Calculations on Cu$_2$InScO$_4$ [P$\bar{3}$m1] with HSE yield a calculated energy gap of 2.19 eV.
Calculations on NiPt3Si4 [Pm] (+1% biaxial strain in the (100) plane) with GGA-PBE yield a DOS near E$_F$ (about ±0.2 eV) of 0.294 states/eV per atom, a strain energy of 2.581 meV atom⁻¹ and a ⟨σ$_∥$⟩ (tension positive) of 2.802 GPa.
Calculations on RhCoPd$_2$ [C2/m] with GGA-PBEsol yield a volume of 13.5 Å³ per atom.
Calculations on SrHfO$_3$ [Pm$\bar{3}$m] (at the lattice parameters of SrRuO$_3$) with GGA-PBEsol yield a modulus of rigidity (Hill average) of 142.9 GPa, a Young's modulus (Voigt–Reuss–Hill average) of 371.6 GPa, an elastic stiffness coefficient c$_{11}$ of 657.1 GPa, an elastic stiffness coefficient c$_{12}$ of 137.1 GPa and an elastic stiffness coefficient c$_{44}$ of 93.45 GPa. In the lab, unstrained SrHfO3 (Pnma) shows a Young's modulus of 219.8 GPa (polycrystal). In the lab, unstrained SrHfO3 (orthorhombic perovskite, Pnma) shows a shear modulus of 87.9 GPa (ceramic, 298 K, 91% dense, ultrasonic pulse-echo).
With GGA-PBEsol, we obtain for Sc2O3 [R-3c] (at 2 GPa) (remark: without LO-TO splitting) a maximum zone-center phonon frequency (no LO-TO splitting) of 647 1/cm. Experimentally, Sc2O3 (Ia-3) at ambient pressure has a highest zone-centre phonon of 669 cm⁻¹ (powder, Raman).
Calculations on La$_4$Y$_2$O$_9$ [R3] with MACE-MPA-0 (machine-learned potential) (remark: without LO-TO splitting) yield a maximum zone-center phonon frequency (no LO-TO splitting) of 505 1/cm.
With PBE0@PBE, we obtain for Ga$_3$AlAs$_4$ [P3m1] ((0001) biaxial strain, ε = +0.5%) a calculated lowest direct bandgap of 1.994 eV. As measured, Ga0.75Al0.25As (alloy, F-43m) has a band gap of 1.81 eV (film, 300 K, direct, reflectivity).
Calculations on Cd$_2$STe [P3m1] ((0001) biaxial strain, ε = +1.5%) with HSE yield a calculated lowest direct bandgap of 0.735 eV.
Calculations on GaAlAsBi [R3m] (+0.5% biaxial strain in the (11-20) plane) with PET-OMAD-S (machine-learned potential) yield a volume of 27.4 Å³ per atom.
With DFT-LDA, we obtain for Pd3Bi2AlBr2 [I-4m2] an E$_f$ of -0.53 eV/atom.
With rigid-ion Morse (force field), we obtain for hexagonal delafossite ScCuO$_2$ a volume of 12.7 Å³ per atom. Measurements on it find a volume of 12.78 Å³/atom (11 K, diffraction).
With GGA-PBEsol, we obtain for L10 CoNi (P = 5 GPa) a lattice parameter a of 2.410 Å, a lattice parameter c of 3.507 Å, a density ρ of 9.587 g/cm3, a mean NN distance of 2.410 Å, a shortest Ni–X distance (X in the first shell) of 2.410 Å and a distance from nickel to the furthest atom in its first coordination sphere of 2.445 Å.
Calculations on HgZnAl$_6$ [P4/mmm] ((110) biaxial strain, ε = +1.2%) with GGA-PBEsol yield a calculated energy gap of 0.00 eV.
With GGA-PBE, we obtain for rock-salt GeSe [Fm$\bar{3}$m] a calculated energy gap of 0.00 eV. In the lab, GeSe (Pnma) shows a band gap of 1.0 eV (single crystal, optical absorption).
With WC, we obtain for delta′-NbN [P6$_3$/mmc] (initial structure: NiAs type) (remark: doubtful: it includes the strain energy of another functional's geometry) a ΔE (vs. P63/mmc phase) of 131.3 meV atom⁻¹.
Calculations on HfSi$_3$C$_4$ [R3m] (at the lattice parameters of TiSi$_3$C$_4$) with GGA-PBEsol (remark: without LO-TO splitting) yield a maximum zone-center phonon frequency (no LO-TO splitting) of 942 1/cm.
Calculations on Zn$_3$HgTe$_4$ [Amm2] (ordered variant in Imm2) with PW91 (remark: doubtful: it includes the strain energy of another functional's geometry) yield an E$_f$ of -0.38 eV/atom.
Calculations on Hf$_3$NbO$_8$ [I$\bar{4}$2m] (-1.5% axial strain along [001] at fixed cross-section) with GGA-PBE yield a mean NN distance of 2.046 Å, a shortest Nb–X distance (X in the first shell) of 1.996 Å and a distance from niobium to the furthest atom in its first coordination sphere of 1.996 Å.
With PET-MAD-S 1.6+D3(BJ) (machine-learned potential), we obtain for TaVO5 [I4mm] (at 6 GPa) a volume of 16.2 Å³ per atom. In the lab, TaVO5 (Pnma) at ambient pressure shows a volume of 16.19 Å³/atom (diffraction).
With GGA-PBEsol, we obtain for zinc-blende SiGe [F-43m] (+2.4% biaxial strain in the (110) plane) (remark: without LO-TO splitting) a maximum zone-center phonon frequency (no LO-TO splitting) of 397 1/cm. When Si0.5Ge0.5 (diamond-type random alloy, Fd-3m) is measured, the highest zone-centre phonon is 490 cm⁻¹ (film, 300 K, Raman scattering).
With GGA-PBEsol, we obtain for Mn$_2$RuNbO$_6$ [R3] (remark: not the ground state) an E$_f$ of -1.70 eV/atom.
With HSE06@PBE, we obtain for LaYO$_3$ [P3m1] ((10$\bar{1}$0) biaxial strain, ε = -1%) a calculated lowest direct bandgap of 6.194 eV.
Calculations on zinc-blende ZnS [F-43m] with Stillinger-Weber (force field) yield a modulus of rigidity (Hill average) of 21.83 GPa, a Young's modulus (Voigt–Reuss–Hill average) of 59.96 GPa, an elastic stiffness coefficient c$_{11}$ of 104.5 GPa, an elastic stiffness coefficient c$_{12}$ of 66.13 GPa and an elastic stiffness coefficient c$_{44}$ of 23.80 GPa. In experiments on it, the shear modulus is 33 GPa (cubic, polycrystal, 293 K), the Young's modulus is 74 GPa (polycrystal, standard CVD), the C11 is 101 GPa (zincblende, single crystal, 298 K), the C12 is 64.8 GPa (cubic (-43m), single crystal) and the C44 is 46.3 GPa (zinc blende).
Calculations on InAlSb$_2$ [Pmn2$_1$] ((100) biaxial strain, ε$_∥$ = +1.5%, ε$_⊥$ = 0) with SevenNet-l3i5 (machine-learned potential) yield a strain energy of 4.141 meV atom⁻¹ and a ⟨σ$_∥$⟩ (tension positive) of 1.295 GPa.
With DFT-LDA, we obtain for RhNi2AgAl4 [P4/mmm] a density ρ of 7.052 g/cm3, a mean NN distance of 2.537 Å, a lattice parameter a of 4.151 Å, a lattice parameter c of 5.959 Å and a mean bond length between the Rh site and its 8 nearest neighbours of 2.518 Å.
Calculations on Co2Si-type Ni$_2$Ge ((100) biaxial strain, ε = -2%) with GGA-PBE yield a lattice parameter a of 5.313 Å, a lattice constant b of 3.755 Å, a lattice parameter c of 7.132 Å, a density ρ of 8.870 g/cm3, a mean NN distance of 2.362 Å and a shortest Ge–X distance (X in the first shell) of 2.333 Å.
With PET-OMat-S (machine-learned potential), we obtain for SnSi$_2$ [P3m1] a volume of 25.2 Å³ per atom.
With PET-OMAD-S+D3(BJ) (machine-learned potential), we obtain for trigonal Te [P3121] (+3.6% biaxial strain in the (0001) plane) (remark: doubtful: it relaxed to a cell whose proportions differ from the given one's by over 8%) a strain energy of -0.539 meV atom⁻¹ and a ⟨σ$_∥$⟩ (tension positive) of -0.171 GPa.
With DFT-LDA, we obtain for cubic BaZrO$_3$ [Pm$\bar{3}$m] ((001) biaxial strain, ε = +1.5%) a lowest q = 0 optical phonon frequency ν$_{opt}$ (minus sign if imaginary) of 81.86 1/cm and a mean electronic dielectric constant ε$_∞$ of 4.930. In experiments on unstrained BaZrO3 (Pm-3m), the electronic permittivity is 4.
Calculations on TiBiFe2O6 [R3] with GGA-PBEsol yield a net magnetization of 0.01 μB/atom.
With r2SCAN+D3(BJ), we obtain for LuCu$_2$InO$_4$ [P$\bar{3}$m1] (remark: doubtful) a hole effective mass (harmonic mean over directions) of 3.271 m_0.
With PET-OMat-S (machine-learned potential), we obtain for VIn3O6 [R3] a volume of 12.6 Å³ per atom.